Hf₄GeSb₇ (Pm) by r2SCAN => computed band gap 0.0 eV
CaYMgIn (F-43m) by HSE06 => computed band gap 0.0 eV
BiScO₃ (Pcca) by HSE06 => computed band gap 3.4 eV
BaGa₂Te₄ (Cccm) by HSE06 => computed band gap 1.2 eV
β-Lu₂Si₂O₇ by HSE06 => computed band gap 6.5 eV; vs observed: optical gap = 7.15 eV (10 K, exciton peak in synchrotron VUV luminescence excitation)
Rb4NaCe3O8 (R-3m) by HSE06 => computed band gap 0.4 eV
CsNi₂S₃ (P3̄m1) by HSE06 => computed band gap 1.4 eV
PuSn₂F₈ (C2/m) by HSE06 => computed band gap 2.0 eV
ZnBeSe2 (I-42d) by GW (G₀W₀@r2SCAN) => computed band gap 4.1 eV
Eu₃InP₃ (Pnma) by HSE06 => computed band gap 0.2 eV; vs observed: band gap = 0.5 eV (approximate, from ln rho = Eg/2kT fit over 130-300 K, resistivity vs temperature)
Cd₂Ru(CN)₆ (P3̄1m) by HSE06 => computed band gap 4.0 eV
BaRuZnGa2 (P4/mmm) by r2SCAN => computed band gap 0.0 eV